r2SCAN meta-GGA gives orthorhombic ScTaPt2 (Amm2, no. 38) an avg. Bader vol. (Sc) of 9.9 Å³, an avg. Bader vol. (Ta) of 14.2 Å³ and an avg. Bader vol. (Pt) of 22.3 Å³. r²SCAN+U predicts that EuCrAmSnO6 (F-43m) has an electron occupation of the 6d subshell per americium atom of 1.0, an occupied Am 6d band center relative to the Fermi level of -4.45 eV, an electron occupation of the 5f subshell per americium atom of 6.5, an occupied Am 5f band center relative to the Fermi level of -0.76 eV, an electron occupation of the 5s subshell per tin atom of 0.5 and an occupied Sn 5s band center relative to the Fermi level of -8.64 eV. r2SCAN meta-GGA gives monoclinic CuZn2AsO6 (C2/c, no. 15) a calculated E_g^dir of 0.85 eV. r2SCAN meta-GGA predicts that orthorhombic ScZnIn (Imm2, no. 44) has a total magnetic moment per atom of 0.04 μ_B/atom. r2SCAN meta-GGA gives orthorhombic K2Ag2Au (Immm, no. 71) a L* value of 76, an a* value of 0.00, a b* coordinate in CIELAB colour space of -2 and a CIELAB chroma C* of 2. r2SCAN meta-GGA predicts that CrNi6Pt2 (C2/m) has a saturation magnetization of 0.82 T and an electron spin polarisation at ε_F of -29 %. r²SCAN+U predicts that AgCu4(PO4)3 (C2/c) has a volume per atom of 11.3 Å3/atom. HSE06 hybrid DFT predicts that orthorhombic Sr2Sb2S5 (Ima2, no. 46) has a calculated bandgap of 1.14 eV. r²SCAN+U gives RbMnCl3·2H2O (P-1) an average Bader charge of Rb of 0.88 e, an average Bader charge of Mn of 1.53 e, an average Bader charge of O of -1.27 e, an average Bader charge of H of 0.62 e and an average Bader charge of Cl of -0.78 e. r2SCAN meta-GGA gives orthorhombic Pd8GeSb2 (Immm, no. 71) an avg. Bader vol. (Pd) of 16.7 Å³, an avg. Bader vol. (Ge) of 13.5 Å³ and an avg. Bader vol. (Sb) of 17.3 Å³. r²SCAN with spin–orbit coupling predicts that Ca2SnSe4 (Pnma) has an energy separation of the spin-split valence bands of 0.00 meV, a linear-in-k valence-band spin-splitting parameter of 0.00 eV Å, a conduction-electron spin splitting of 0.00 meV and a spin-splitting coefficient α_CB of 0.00 eV Å. r2SCAN meta-GGA predicts that monoclinic FrHgF4 (C2/c, no. 15) has an average Bader charge of Fr of 0.96 e, an average Bader charge of Hg of 1.60 e and an average Bader charge of F of -0.64 e. r2SCAN meta-GGA gives trigonal Mn2Ni3Ga (P-3m1, no. 164) a width of the hyperbolic frequency range of 0.00 eV and an avg. Im ε_inter for λ from 800 to 2500 nm of 18. r2SCAN meta-GGA gives orthorhombic Sc4AuC2 (Cmcm, no. 63) an electronic DOS at the Fermi energy of 0.50 per eV per atom. r2SCAN meta-GGA predicts that orthorhombic Ag5Au3 (Cmmm, no. 65) has a total DOS at the Fermi energy calculated with SOC of 0.24 per eV per atom. r2SCAN meta-GGA predicts that tetragonal ZrInAl (I4_1/amd, no. 141) has a bare plasma frequency ω_pl of 3.43 eV, a square root of the mean-square Fermi velocity of 5.83 ×10⁵ m/s, a λ × ρ_0 of 25.2 ×10⁻¹⁶ Ω m², a lowest plasma frequency ω_p of 2.98 eV, a ħω_p (max) of 3.63 eV and a ρλ product along the best axis of 21.9 ×10⁻¹⁶ Ω m². Experiment gives LaRh2As2 (tetragonal CaBe2Ge2-type, P4/nmm) a Debye temperature of 300 K (single crystal, calorimetric, relaxation calorimetry). r2SCAN meta-GGA gives monoclinic LaRh2As2 (C2/m, no. 12) (remark: metallic, and in good metals electrons carry most of the heat) a bulk modulus divided by modulus of rigidity of 2.41, a longitudinal sound velocity of 4.26 km s⁻¹, a shear sound velocity of 2.20 km s⁻¹, an average speed of sound of 2.46 km s⁻¹, a Debye temperature of 273 K and a minimum lattice thermal conductivity of 0.67 W/mK. r²SCAN+rVV10 shifted to the HSE06 gap predicts that trigonal ordered Mg0.2Hg0.8S (P3m1, no. 156) has an index of refraction at 589 nm for light polarized perpendicular to the c-axis of 2.65 and a n_c(589 nm) of 2.71. r2SCAN meta-GGA predicts that monoclinic CaCoZn11 (C2/m, no. 12) has a total magnetic moment per atom of 0.00 μ_B/atom. r2SCAN meta-GGA predicts that cubic VMnFe2 (F-43m, no. 216) has an optical reflectivity R at 450 nm of 53 %, an optical reflectivity R at 550 nm of 59 %, an optical reflectivity R at 633 nm of 57 % and an optical reflectivity R at 650 nm of 56 %. r2SCAN meta-GGA gives tetragonal CoPt2Cu (P4/mmm, no. 123) a volume per atom of 13.4 Å3/atom. r2SCAN meta-GGA gives orthorhombic CaNi5Cu7 (Imm2, no. 44) a Ca 3d projected DOS at the Fermi level (states/eV per Ca atom) of 0.13, a Ni 3d projected DOS at the Fermi level (states/eV per Ni atom) of 0.91 and a Cu 3d projected DOS at the Fermi level (states/eV per Cu atom) of 0.12. r2SCAN meta-GGA predicts that ScPd2Ga (Fm-3m) has a Sc 3d projected DOS at the Fermi level (states/eV per Sc atom) of 0.59, a Pd 4d projected DOS at the Fermi level (states/eV per Pd atom) of 0.25, a Ga 4s projected DOS at the Fermi level (states/eV per Ga atom) of 0.054 and a Ga 4p projected DOS at the Fermi level (states/eV per Ga atom) of 0.54. r2SCAN meta-GGA predicts that rhombohedral Pt2CuGe4 (R-3m, no. 166) has an EFG V_zz (Cu) of -5.41 ×10²¹ V/m², an EFG asymmetry parameter η at the Cu site of 0.00, a Cu quadrupolar coupling constant C_Q (absolute value) of 28.8 MHz and a Cu NQR frequency ν_NQR (highest line) of 14.4 MHz.